Compound  Space group  Theory  Remark  E_form [eV atom⁻¹]  experiment
Fe4CoGa  P4/mmm  PET-OMat-S (machine-learned potential)  -  -0.05  -
Sn2SrGe2  P-3m1, No. 164  PBEsol+D3(BJ)  doubtful: it includes the strain energy of another functional's geometry  -0.33  -
Mo3Ti  Cmmm, No. 65  WC  doubtful: it includes the strain energy of another functional's geometry  -0.07  -
K2CsI2Br  Cmmm, No. 65  HSE06  -  -1.75  -
Cu8Pt  I4/mmm, No. 139  PBEsol  -  -0.06  -
Sc4FeCo3  I4/mmm  r2SCAN  -  -0.15  -
Ti2HfSi3  C2, No. 5  PBEsol  -  -0.84  -
W3Se5Te  Cm, No. 8  vdW-DF  doubtful: it includes the strain energy of another functional's geometry  -0.26  -
Al8Co4Rh3Ir  P4/mmm, No. 123  r2SCAN  doubtful  -0.85  -
ZrTi2Pt2NiGe3  Cm  HSE06  -  -0.97  -
Hg2Ca3As4  C2/m, No. 12  vdW-DF3-opt1  doubtful: it includes the strain energy of another functional's geometry  -0.76  -
Si5GeC4  Imm2  r2SCAN  -  -0.04  -
CZTS  Pmc2_1, No. 26  PBEsol+D3  doubtful: it includes the strain energy of another functional's geometry  -0.46  Cu2ZnSnS4 (I-4): formation enthalpy = -468 kJ/mol, or -0.606 eV per atom (at 298 K, by reaction calorimetry from simple sulphides)
Ga3In3STe5  Cm, No. 8  SOGGA  doubtful: it includes the strain energy of another functional's geometry  -0.28  -
GaAu  Pnma, No. 62  PBEsol  -  -0.26  -
AlCuPtPd  Fmmm, No. 69  r²SCAN+SOC  -  -0.67  -